Compound, Space group, Case, Theory, Result, measured
(100)-oriented AgPt3Au2 surface, C2, 9.3 Å thick layer, EAM (force field), surface energy 1.37 J m-2, -
wurtzite CdTe, P63mc, "(11-20) surface, 6.9 Å film", r2SCAN, calculated energy gap 2.23 eV, "CdTe (P63mc): band gap 1.47 eV (film, UV-Vis absorption)"
fully lithiated graphite (LiC6), -, "(10-10)-oriented surface, 11.2 Å thick layer", WC, electron work function 5.55 eV, -
NaAgSc2Te4, P4/mmm, "I-on-Te substitution (next to 2 Ag and 4 Sc), 1-in-16 replacement", PBE, N(E) within ~0.4 eV of E_F 0.312 states/eV per atom, -
LiCuIn2Te4, I-4, -, PBEsol, ρ 5.459 g/cm3; average distance from each atom to its closest neighbor 2.638 Å; length of lattice vector a 6.254 Å; unit-cell parameter c 12.61 Å; Cu–neighbour distance averaged over the 4 closest atoms 2.558 Å; Li–neighbour distance averaged over the 4 closest atoms 2.700 Å, -
NiAl, -, "(110) surface slab, roughly 12 Å in thickness, outermost Al sites occupied by Pt", vdW-DF, N(E) within ~0.2 eV of E_F 0.593 states/eV per atom, -
NaI, Fm-3m, "neutral Na vacancy, 32-atom host supercell, Na-rich regime", MACE-MPA-0 (machine-learned potential), ΔE_f 2.75 eV, -
InGa3Sb3As, Amm2, "neutral Ga vacancy (next to 2 As and 2 Sb), periodic cell with 32 atoms", r2SCAN, calculated highest occupied to lowest unoccupied eigenvalue gap 0.000 eV, -